Computed values

compound & symmetry & observed & theory & result \\
\hline
rutile iron(II) fluoride & P42/mnm, No. 136 & highest zone-centre phonon = 494 cm⁻¹ (Raman) & harmonic phonons (r2SCAN+U, with PBEsol+U's Born charges) & softest zone-centre optic mode frequency (r²SCAN+U, negative when imaginary) 65 cm-1; highest Γ-point phonon frequency without LO-TO splitting (r2SCAN+U) 503 cm-1; min ωph(q) over cell-doubling q (r2SCAN+U, < 0 if imaginary) 70 cm-1; imaginary soft-mode frequency from r2SCAN with a Hubbard U correction (most negative value, 0 if none) 0 cm-1; phonon ω_max (r2SCAN+U) 533 cm-1; average phonon frequency (r2SCAN+U) 258 cm-1 \\
alpha-Li3CrF6 & - & - & harmonic phonons (r2SCAN+U, with PBEsol+U's Born charges) & softest zone-centre optic mode frequency (r²SCAN+U, negative when imaginary) 76 cm-1; highest Γ-point phonon frequency without LO-TO splitting (r2SCAN+U) 641 cm-1; min ωph(q) over cell-doubling q (r2SCAN+U, < 0 if imaginary) 51 cm-1; imaginary soft-mode frequency from r2SCAN with a Hubbard U correction (most negative value, 0 if none) 0 cm-1; phonon ω_max (r2SCAN+U) 667 cm-1; average phonon frequency (r2SCAN+U) 327 cm-1 \\
Ni3FeO4 & C2/m & - & harmonic phonons (r2SCAN+U, with PBEsol+U's Born charges) & softest zone-centre optic mode frequency (r²SCAN+U, negative when imaginary) 171 cm-1; highest Γ-point phonon frequency without LO-TO splitting (r2SCAN+U) 553 cm-1; min ωph(q) over cell-doubling q (r2SCAN+U, < 0 if imaginary) 105 cm-1; imaginary soft-mode frequency from r2SCAN with a Hubbard U correction (most negative value, 0 if none) 0 cm-1; phonon ω_max (r2SCAN+U) 578 cm-1; average phonon frequency (r2SCAN+U) 314 cm-1 \\
rhombohedral zinc iron oxide ZnFe6O7 & R-3, No. 148 & - & harmonic phonons (r2SCAN+U, with PBEsol+U's Born charges) & softest zone-centre optic mode frequency (r²SCAN+U, negative when imaginary) 147 cm-1; highest Γ-point phonon frequency without LO-TO splitting (r2SCAN+U) 480 cm-1; min ωph(q) over cell-doubling q (r2SCAN+U, < 0 if imaginary) 99 cm-1; imaginary soft-mode frequency from r2SCAN with a Hubbard U correction (most negative value, 0 if none) 0 cm-1; phonon ω_max (r2SCAN+U) 549 cm-1; average phonon frequency (r2SCAN+U) 286 cm-1 \\
trirutile LiZnCrF6 & P42nm, No. 102 & - & harmonic phonons (r2SCAN+U, with PBEsol+U's Born charges) & softest zone-centre optic mode frequency (r²SCAN+U, negative when imaginary) 64 cm-1; highest Γ-point phonon frequency without LO-TO splitting (r2SCAN+U) 624 cm-1; min ωph(q) over cell-doubling q (r2SCAN+U, < 0 if imaginary) 54 cm-1; imaginary soft-mode frequency from r2SCAN with a Hubbard U correction (most negative value, 0 if none) 0 cm-1; phonon ω_max (r2SCAN+U) 630 cm-1; average phonon frequency (r2SCAN+U) 305 cm-1 \\
monoclinic lithium chromate(V) & P2/c, No. 13 & - & r2SCAN+U, harmonic & softest zone-centre optic mode frequency (r²SCAN+U, negative when imaginary) -474 cm-1; highest Γ-point phonon frequency without LO-TO splitting (r2SCAN+U) 793 cm-1; min ωph(q) over cell-doubling q (r2SCAN+U, < 0 if imaginary) -484 cm-1; imaginary soft-mode frequency from r2SCAN with a Hubbard U correction (most negative value, 0 if none) -484 cm-1; phonon ω_max (r2SCAN+U) 813 cm-1 \\
tetragonal lithium nickel iron oxide LiNi2FeO4 & I4/mmm, No. 139 & - & harmonic phonons (r2SCAN+U, with PBE+U's Born charges) & softest zone-centre optic mode frequency (r²SCAN+U, negative when imaginary) 167 cm-1; highest Γ-point phonon frequency without LO-TO splitting (r2SCAN+U) 512 cm-1; min ωph(q) over cell-doubling q (r2SCAN+U, < 0 if imaginary) 130 cm-1; imaginary soft-mode frequency from r2SCAN with a Hubbard U correction (most negative value, 0 if none) 0 cm-1; phonon ω_max (r2SCAN+U) 613 cm-1; average phonon frequency (r2SCAN+U) 344 cm-1 \\
m-lithium manganese(III) oxide & - & LiMnO2 (Pmmn): highest zone-centre phonon = 657 cm⁻¹ (powder, Raman) & harmonic phonons (r2SCAN+U, with PBEsol+U's Born charges) & softest zone-centre optic mode frequency (r²SCAN+U, negative when imaginary) 132 cm-1; highest Γ-point phonon frequency without LO-TO splitting (r2SCAN+U) 609 cm-1; min ωph(q) over cell-doubling q (r2SCAN+U, < 0 if imaginary) 77 cm-1; imaginary soft-mode frequency from r2SCAN with a Hubbard U correction (most negative value, 0 if none) 0 cm-1; phonon ω_max (r2SCAN+U) 723 cm-1; average phonon frequency (r2SCAN+U) 361 cm-1 \\
tetragonal LiVPO4 & P4122, No. 91 & - & harmonic phonons (r2SCAN+U, with PBEsol+U's Born charges) & softest zone-centre optic mode frequency (r²SCAN+U, negative when imaginary) 154 cm-1; highest Γ-point phonon frequency without LO-TO splitting (r2SCAN+U) 1045 cm-1; min ωph(q) over cell-doubling q (r2SCAN+U, < 0 if imaginary) 92 cm-1; imaginary soft-mode frequency from r2SCAN with a Hubbard U correction (most negative value, 0 if none) 0 cm-1; phonon ω_max (r2SCAN+U) 1126 cm-1; average phonon frequency (r2SCAN+U) 479 cm-1 \\
cubic nickel iron oxide Ni7FeO8 & Fm-3m, No. 225 & - & harmonic phonons (r2SCAN+U, with PBEsol+U's Born charges) & softest zone-centre optic mode frequency (r²SCAN+U, negative when imaginary) -365 cm-1; highest Γ-point phonon frequency without LO-TO splitting (r2SCAN+U) 564 cm-1; min ωph(q) over cell-doubling q (r2SCAN+U, < 0 if imaginary) -452 cm-1; imaginary soft-mode frequency from r2SCAN with a Hubbard U correction (most negative value, 0 if none) -452 cm-1; phonon ω_max (r2SCAN+U) 573 cm-1 \\
orthorhombic lithium copper cobalt oxide Li2CuCoO4 & Imma, No. 74 & - & harmonic phonons (r2SCAN+U, with PBEsol+U's Born charges) & softest zone-centre optic mode frequency (r²SCAN+U, negative when imaginary) 206 cm-1; highest Γ-point phonon frequency without LO-TO splitting (r2SCAN+U) 591 cm-1; min ωph(q) over cell-doubling q (r2SCAN+U, < 0 if imaginary) 114 cm-1; imaginary soft-mode frequency from r2SCAN with a Hubbard U correction (most negative value, 0 if none) 0 cm-1; phonon ω_max (r2SCAN+U) 633 cm-1; average phonon frequency (r2SCAN+U) 396 cm-1 \\
alpha-chromia & - & - & harmonic phonons (r2SCAN+U, with PBEsol+U's Born charges) & softest zone-centre optic mode frequency (r²SCAN+U, negative when imaginary) 259 cm-1; highest Γ-point phonon frequency without LO-TO splitting (r2SCAN+U) 678 cm-1; min ωph(q) over cell-doubling q (r2SCAN+U, < 0 if imaginary) 154 cm-1; imaginary soft-mode frequency from r2SCAN with a Hubbard U correction (most negative value, 0 if none) 0 cm-1; phonon ω_max (r2SCAN+U) 704 cm-1; average phonon frequency (r2SCAN+U) 427 cm-1 \\
tetragonal lithium vanadium oxide LiVO2 & I41/amd, No. 141 & - & harmonic phonons (r2SCAN+U, with PBEsol+U's Born charges) & softest zone-centre optic mode frequency (r²SCAN+U, negative when imaginary) 187 cm-1; highest Γ-point phonon frequency without LO-TO splitting (r2SCAN+U) 592 cm-1; min ωph(q) over cell-doubling q (r2SCAN+U, < 0 if imaginary) 116 cm-1; imaginary soft-mode frequency from r2SCAN with a Hubbard U correction (most negative value, 0 if none) 0 cm-1; phonon ω_max (r2SCAN+U) 661 cm-1; average phonon frequency (r2SCAN+U) 381 cm-1 \\
monoclinic lithium cobalt titanium oxide Li4Co3Ti2O9 & C2/m, No. 12 & - & harmonic phonons (r2SCAN+U, with PBEsol+U's Born charges) & softest zone-centre optic mode frequency (r²SCAN+U, negative when imaginary) 122 cm-1; highest Γ-point phonon frequency without LO-TO splitting (r2SCAN+U) 690 cm-1; min ωph(q) over cell-doubling q (r2SCAN+U, < 0 if imaginary) 80 cm-1; imaginary soft-mode frequency from r2SCAN with a Hubbard U correction (most negative value, 0 if none) 0 cm-1; phonon ω_max (r2SCAN+U) 756 cm-1; average phonon frequency (r2SCAN+U) 356 cm-1 \\
orthorhombic perovskite cadmium titanate & Pnma, No. 62 & CdTiO3 (R-3): highest zone-centre phonon = 694 cm⁻¹ (powder, Raman spectroscopy) & r2SCAN+U, harmonic & softest zone-centre optic mode frequency (r²SCAN+U, negative when imaginary) -60 cm-1; highest Γ-point phonon frequency without LO-TO splitting (r2SCAN+U) 779 cm-1; min ωph(q) over cell-doubling q (r2SCAN+U, < 0 if imaginary) 35 cm-1; imaginary soft-mode frequency from r2SCAN with a Hubbard U correction (most negative value, 0 if none) -60 cm-1; phonon ω_max (r2SCAN+U) 779 cm-1 \\